PtCuO$_3$ (Cmmm, no. 65)
functional: DFT-r2SCAN
remark: doubtful: two programs disagree under PBEsol
E$_{form}$: -0.67 eV per atom

VPt3Se6Te2 (P3m1), -1% uniaxial strain along [11-20]
functional: r2SCAN+D3(BJ)
average Poisson strain: 0.479 %

In$_4$LiY$_5$ (P4/mmm, no. 123), at a pressure of 2 GPa
functional: DFT-r2SCAN
average volume per atom: 25.3 Å^3/atom

trigonal BaSi$_2$, -0.75% (11$\bar{2}$0) biaxial strain
functional: MS1
average volume per atom: 25.4 Å^3/atom
experimental value: unstrained BaSi2 (P-3m1): volume = 25.20 Å³/atom (diffraction)